## Ga2In2PAs3 [Pm], -3.6% biaxial strain parallel to (001)
GGA-PBEsol results
a-axis lattice constant: 5.589 Å
lattice parameter b: 3.955 Å
c lattice constant: 8.480 Å
ρ: 5.535 g/cm^3
mean nearest-neighbour distance: 2.430 Å
distance from phosphorus to the closest atom in its first coordination shell: 2.351 Å

## MoFeSr3O7 [I4mm]
GGA-PBE results
remark: doubtful
volume per atom: 13.5 Å³/atom

## bismuth telluride [C2/c]
LAK results
remark: doubtful: it relaxed to a cell whose proportions differ from the given one's by over 8%
volume per atom: 42.1 Å³/atom
experiment: Bi2Te3 (R-3m): volume = 33.95 Å³/atom (diffraction)

## MoWGeSi3 [Pm], -2% biaxial strain parallel to (001)
GGA-PBEsol results
a-axis lattice constant: 6.325 Å
lattice parameter b: 3.160 Å
c lattice constant: 7.984 Å
ρ: 9.089 g/cm^3
mean nearest-neighbour distance: 2.575 Å
distance from tungsten to the closest atom in its first coordination shell: 2.563 Å